* InAl2BN4 [P-42m], +2% biaxial strain in the (001) plane: CHGNet 0.3.0 (machine-learned potential) cell volume per atom 11 Å³ per atom
* fluorite-type mercuric fluoride: PET-OMAD-S (machine-learned potential) cell volume per atom 14 Å³ per atom; vs observed: volume = 14.17 Å³/atom (diffraction)
* K₂TiRuF₆ [Fm3̄m, #225]: DFT (r2SCAN) (remark: doubtful) cell volume per atom 16 Å³ per atom
* BiSbS₂F₂ [Pmn2₁, #31]: r²SCAN+D3(BJ) calculated minimum direct band gap 2.051 eV
* HgZnSe2 [Pmc21]: DFT (r2SCAN) minimum optical phonon frequency ω_min at the Γ point (imaginary modes negative) 21.52 cm⁻¹
* In₂GaAl₃P₆ [P4̄m2, #115]: DFT-PBEsol transverse sound velocity vt of the polycrystalline aggregate 3.389 km/s, θD from elastic constants 401.7 K
* In₂SbPS₆ [Pmn2₁, #31]: DFT (r2SCAN) cell volume per atom 25 Å³ per atom
* Zr₃TaN [Pm3̄m, #221]: DFT-PBEsol minimum optical phonon frequency ω_min at the Γ point (imaginary modes negative) 130.8 cm⁻¹
* YCuPb₅ [P4/mmm, #123]: PET-OMat-S (machine-learned potential) bulk modulus 46 GPa
* HfCr₂ [Fd3̄m, #227]: DFT (r2SCAN) D(E) averaged from about 0.2 eV below to about 0.2 eV above EF 0.512 states/eV per atom
* TaCuSi₂ [P4/nmm, #129], at the lattice parameters of HfCuSi₂: DFT (LDA) D(E) averaged from about 0.2 eV below to about 0.2 eV above EF 0.256 states/eV per atom
* RuAl₅ [P6̄2m, #189]: MACE-MPA-0 (machine-learned potential) formation energy -0.3 eV/atom
* Mg₂Sn₂PAs₃ [C2, #5]: LAK formation energy -0.4 eV/atom
* β-PtO2 [Pnnm], -4.5% uniaxial strain along [001], other dimensions held: DFT-PBEsol (remark: without LO-TO splitting) highest phonon wavenumber at q = 0 (without LO–TO splitting) 739 cm⁻¹; vs observed: unstrained PtO2 (α, P-3m1): highest zone-centre phonon = 560 cm⁻¹ (Eg, highest of Raman-active modes only, Raman scattering)
* Cu2HgZrSe2Te2 [Fmm2], +1% biaxial strain in the (100) plane: Hartree-Fock E_strain 1.062 meV/atom, mean in-plane stress (negative in compression) 0.526 GPa
* rubidium magnesium chloride [Pm3̄m, #221], (110) plane strained biaxially by +0.5%: DFT (r2SCAN) static dielectric constant κ 9